Simulation summary

HSE06 run on P2O5 (No. 12) finished: calculated bandgap energy = 7.2 eV; vs experimental value: P2O5 (amorphous): optical gap 8.6 eV (UV absorption edge)
r2SCAN run on NiPd2Cu5 (No. 139) finished: volume per atom = 12 Å3/atom
r2SCAN run on TcMn2Os (No. 123), (1 0 2) slab finished: surface energy σ = 2.8 J/m²
r²SCAN+U+rVV10 run on CrNbO5 (No. 5) finished: formation enthalpy = -2.3 eV atom⁻¹
r2SCAN run on Nb6C (No. 11), NSP calculation finished: crystal density = 8.34 g/cm³, atomization energy per atom = 6.80 eV atom⁻¹, density of states at the Fermi energy = 1.037 per eV per atom
r²SCAN+U run on fingerite (Cu11V6O26) finished: volume per atom = 11 Å3/atom; vs experimental value: volume 11.49 Å³/atom (diffraction)
r2SCAN run on GdB2C (No. 166) finished: volume per atom = 12 Å3/atom
r2SCAN run on MnNb2N3 (No. 182) finished: crystal density = 7.46 g/cm³, energy above the lowest-energy combination of other phases = -4 meV atom⁻¹, atomization energy per atom = 6.18 eV atom⁻¹, density of states at the Fermi energy = 0.02 per eV per atom